Computed values

Within r2SCAN, BaS8 (C2) is found to have a bulk modulus B0 of 14 GPa.
Within r2SCAN, Zr4N3 (P63/mmc) is found to have an electrical resistivity due to phonon scattering at 300 K in the direction of highest conductivity, calculated with r²SCAN of 31.37 uOhm cm, a resistivity anisotropy ρ_max/ρ_min (r2SCAN) of 2.70, a phonon-limited resistivity at 77 K from the Ziman formula (r2SCAN) of 5.60 uOhm cm, a r2SCAN phonon-limited TCR at 300 K of 0.414 % per K, a Drude momentum relaxation time at T = 300 K calculated with r²SCAN of 8.2 fs and an unscreened plasma frequency ωp from the r²SCAN functional of 3.32 eV.
Within r2SCAN, rhombohedral LaGaO3 (R-3c) is found to have an enthalpy of formation of -2.96 eV per atom.
Pb3TlCa4 (Im-3m) was studied in r2SCAN, where its intermediate-to-maximum principal plasma frequency ratio equals 1, its solar absorptivity of a planar surface equals 25 %, its visible light transmission (VLT) at 10 nm film thickness equals 56 %, its quasi-static Q_LSPR (−ε1/ε2) at 800 nm equals 2.55, its reflectance at 800 nm equals 86 % and its reflectivity difference ΔR between polarisations at λ = 800 nm equals 0 points.
Ga7LiN7H (P3m1) was studied in HSE06, where its calculated bandgap equals 1.26 eV.
Within r2SCAN, VAuCu2Se4 (P-42c) is found to have an enthalpy of formation of -0.48 eV per atom.
ordered In0.5Al0.5BO3 (R-3) was studied in r2SCAN, where its net magnetization equals 0.00 μB/atom.
Within PBEsol, Zn3Cu2Li19Si8 (P-4) is found to have a bulk modulus B0 of 52 GPa.
Within r2SCAN, V2ZrScO6 (R3) is found to have a net magnetization of 0.00 μB/atom.
Na2B4O7 (I41cd) was studied in r2SCAN, where its atomic volume equals 10.0 Å³ per atom. Experimentally, Na2B4O7 (P-1) has a volume of 10.13 Å³/atom (diffraction).
BiMg2BaSb (Pnma) was studied in HSE06, where its calculated Eg^dir equals 1.20 eV.
CuI (P4/nmm) was studied in HSE06, where its calculated Eg^dir equals 2.85 eV. Measurements on CuI (F-43m) find a band gap of 3.1 eV (approximate value).
Within r2SCAN, W6Nb8O7 (P4/mmm) is found to have a calculated bandgap of 0.00 eV.
scheelite-type lead tungstate was studied in r2SCAN+U, where its atomic volume equals 15.1 Å³ per atom. When PbWO4 (I41/a) is measured, the volume is 14.91 Å³/atom (1 K, diffraction).
The (100) surface of Ca3YO4 (I4/mmm) was studied in PBEsol, where its surface energy equals 0.72 J/m².
SnTi3 (Cmcm) was studied in r2SCAN, where its net magnetization equals 0.00 μB/atom.
Within Boltzmann equation in r2SCAN+U, NiMg4O5 (P-3m1) (temperature: 300) is found to have a mean relative phonon linewidth at 300 K (BTE, r2SCAN+U) of 0.87 %.
Within r2SCAN, averaged at 300 K, over all directions, TiPbSr2O6 (P21/c) is found to have a mean hole effective mass mh* of 3.01 m₀.
GaZn2PN4 (I-42m) (temperature: 300, grain: 20) was studied in Boltzmann equation in PET-MAD, on a structure that the potential relaxed and DFT didn't, where its fractional contribution of the wave-like channel to κph at T = 300 K from the BTE using a machine-learning potential (MLP) equals 0.32 %, its relative contribution of four-phonon processes to the scattering of heat-carrying modes at 300 K, from the Boltzmann transport equation with a machine-learned potential equals 3.4 %, its Λ at κ_cum/κL = 0.5 (MLP-based phonon BTE, 300 K) equals 299.8 nm, its a-axis lattice thermal conductivity at 300 K (BTE, machine-learned potential) equals 54.56 W/(m K), its bb component of the lattice thermal conductivity tensor at 300 K (BTE with MLIP force constants) equals 54.56 W/(m K) and its κph ∥ c (300 K, BTE, ML potential) equals 48.74 W/(m K).
Within r2SCAN, with independent particles, rhenium triboride (P-3m1) is found to have a film extinction coefficient at 193 nm of 2.12 and a film RI at 193 nm of 2.65.
Within optB86b-vdW, NaC4 (Immm) is found to have an enthalpy of formation of 0.03 eV per atom.
Within r2SCAN+rVV10, Na2ZnSnS4 (Pc) (no spin) is found to have a ρ of 3.06 g cm⁻³ and a cohesive energy (E_coh) of 3.43 eV per atom.
BiCsO3 (P63/mmc) was studied in r2SCAN+rVV10, where its atomic volume equals 21.1 Å³ per atom.
The (211) surface of Fe3Rh (I4/mmm) was studied in r2SCAN, where its vacuum work function equals 4.26 eV.
Within r2SCAN, the (10-11) surface of Ba2BiCdO6 (R-3) is found to have a vacuum work function of 4.21 eV.
Zn9CaSi2 (I41/amd) was studied in PBEsol with the coupling to phonons, where its electronic specific heat coefficient γ equals 15.15 mJ/(mol K²).
The (310) surface of HfTiO4 (I41/amd) was studied in r2SCAN, where its surface energy equals 1.02 J/m².
Within r2SCAN, a (1 0 1) slab of TbRb3F6 (I4/mmm) (remark: perhaps lowered by a distortion) is found to have a surface energy of 0.47 J/m².
Within r2SCAN, a (1 1 0) slab of Sn2ZnBeAs4 (I-4) is found to have a surface energy of 0.74 J/m².
GaLuCs2O4 (I-4) was studied in r2SCANh, where its calculated bandgap equals 4.81 eV.
Fe4O3F5 (Cmcm) was studied in r2SCAN+U (remark: without scattering by spins), where its κph,a (300 K, r2SCAN+U BTE) equals 5.82 W/(m K), its r2SCAN+U phonon thermal conductivity in the b direction at 300 K from the Boltzmann transport equation equals 8.19 W/(m K), its lattice thermal conductivity along the c axis at 300 K (BTE, r2SCAN+U) equals 6.53 W/(m K), its largest principal value of the r2SCAN+U BTE lattice thermal conductivity tensor at 300 K equals 8.19 W/(m K) and its average κL at 300 K without isotope scattering (r2SCAN+U, phonon BTE) equals 6.85 W/(m K).
Within r2SCAN+rVV10, HgSrSiS4 (Pnn2) is found to have an atomic volume of 23.8 Å³ per atom.